Compound, Symmetry, System, Functional, Remark, Result, measured
Y11Al2Ge8, "I4/mmm, no. 139", -, DFT (r2SCAN), -, average volume per atom 24 Å³/atom, -
Ti4MoCo3, "P4/mmm, no. 123", -, DFT (r2SCAN), -, density 6.90 g/cm^3; decomposition energy ΔE_d (compound minus competing phases) 30 meV/atom; cohesion energy 5.12 eV atom⁻¹; density of states at the Fermi level 0.66 per eV per atom, -
Hf4TlC2Bi3, "R-3m, no. 166", (0001)-oriented surface, DFT (r2SCAN), "on (0001), next to Bi", "r2SCAN E_act for surface dissociation of H2 (gas-phase initial state) 3.04 eV; E_TS(H2 dissociation, r²SCAN) 3.04 eV; DFT-r2SCAN energy of side-by-side H2 dissociation products 2.95 eV", -
ordered In0.25Al0.75N, "Cm, no. 8", -, DFT (r2SCAN), -, average volume per atom 12 Å³/atom, -
Cs2ZnTiTe4, Fddd, -, hybrid DFT (HSE06), -, calculated band gap E_g 2.1 eV, -
CuSiTe, "P-3m1, no. 164", -, r2SCAN+rVV10, -, heat of formation 0.1 eV atom⁻¹, -
(CH4)8(CS2), "C2, no. 5", -, hybrid DFT (HSE06), -, calculated band gap E_g 4.5 eV, -
TlTaF8, Cmmm, -, hybrid DFT (HSE06), -, calculated band gap E_g 5.9 eV, -
YFe2Ga2B, "P4/mmm, no. 123", -, DFT (r2SCAN), -, magnetization M 0.0 Bohr magnetons per atom, -
Au6PbSn, P4/nmm, -, DFT-PBEsol, -, heat of formation 0.0 eV atom⁻¹, -
Lu2O2(O2), "C2/m, no. 12", -, DFT (r2SCAN), -, density 9.47 g/cm^3; decomposition energy ΔE_d (compound minus competing phases) 25 meV/atom; cohesion energy 6.53 eV atom⁻¹, -
SiO2, I-43m, -, hybrid DFT (HSE06), -, calculated band gap E_g 7.5 eV, "SiO2 (amorphous, fused silica): band gap 9.0 eV (298 K)"
delafossite CuRhO2, R-3m, -, r2SCAN+U, -, magnetization M 0.0 Bohr magnetons per atom, -
strontium calcium orthosilicate, "P21/c, no. 14", site: Sr, "PBEsol ΔSCF, scaled to measurement", -, est. first 4f-to-5d transition energy of Ce(III) in absorption 3.87 eV, -
La7Ti8Sb8O45(TeO3), P1, -, hybrid DFT (HSE06), -, average volume per atom 14 Å³/atom, -
TaNCl, "R-3m, no. 166", -, r2SCAN+rVV10, -, heat of formation -1.4 eV atom⁻¹, -
TlCu3Al4O12, "Im-3, no. 204", (100)-oriented surface, DFT (r2SCAN), -, surface energy per unit area 2.0 J m⁻², -
orthorhombic calcium metatantalate, -, -, "HSE06, of the electrons alone, at long wavelengths", -, refr. index 2.059; birefringence Δn 0.152, -
ordered K0.5Li0.5AlSi, "P4/nmm, no. 129", -, DFT (r2SCAN), -, density 2.02 g/cm^3; decomposition energy ΔE_d (compound minus competing phases) 54 meV/atom; cohesion energy 3.31 eV atom⁻¹; density of states at the Fermi level 0.11 per eV per atom, -
Zr3Ta2BeGa3, "P63/mcm, no. 193", (10-10)-oriented surface, DFT-PBEsol, -, work function Φ 4.9 eV, -
CsK2In2AlSe6, "C2, no. 5", -, r2SCAN+rVV10, -, magnetization M 0.0 Bohr magnetons per atom, -
Gd2YHO3ClF, "P-3m1, no. 164", -, r2SCAN+rVV10, -, heat of formation -3.3 eV atom⁻¹, -
Ca10Ac5P4NI20, "P1, no. 1", -, DFT (r2SCAN), -, density 4.42 g/cm^3; decomposition energy ΔE_d (compound minus competing phases) 53 meV/atom; cohesion energy 3.82 eV atom⁻¹, -
KCa4P2Br3, "R-3m, no. 166", -, DFT (r2SCAN), -, calculated band gap E_g 2.1 eV, -